Simulation summary

[r²SCAN+U] PdFe4F15 [C2, #5]: largest atomic moment = 4.08 μB, magnetisation = 0.00 T, lead of parallel spins over the best other order = -78 meV per magnetic atom
[DFT-r2SCAN] Tb3Mg11Ru2 [P-3m1] (remark: 4f moments left out; the magnetic order is undecided): largest atomic moment = 0.05 μB, magnetisation = 0.01 T, size of the spin polarisation at Fermi level = 7 %, lead of parallel spins over the best other order = 2 meV per magnetic atom
[DFT-r2SCAN] bismuth nickel oxide (BiNiO3) [R3c, #161]: largest atomic moment = 1.40 μB, magnetisation = 0.00 T, lead of parallel spins over the best other order = -10 meV per magnetic atom; vs measured: BiNiO3 (P-1): ordered moment = 1.76 μB (for Ni, 5 K, neutron powder diffraction)
[r²SCAN+rVV10] Mo2Cs3Cl9 [R3m, #160]: largest atomic moment = 1.68 μB, magnetisation = 0.00 T
[DFT-r2SCAN] Cr3RbO8 [C2/m, #12]: largest atomic moment = 2.22 μB, magnetisation = 0.00 T, lead of parallel spins over the best other order = -13 meV per magnetic atom
[DFT-r2SCAN] InTh [Cmcm, #63] (remark: the magnetic order is undecided): largest atomic moment = 0.08 μB, magnetisation = 0.04 T, size of the spin polarisation at Fermi level = 14 %, lead of parallel spins over the best other order = 3 meV per magnetic atom
[DFT-r2SCAN] Fe2SrO4 [Cc, #9]: largest atomic moment = 3.49 μB, magnetisation = 0.00 T, lead of parallel spins over the best other order = -428.8 meV per magnetic atom
[r²SCAN+U] Li2NiAlO4 [P2/m]: largest atomic moment = 1.66 μB, magnetisation = 0.00 T, lead of parallel spins over the best other order = -2 meV per magnetic atom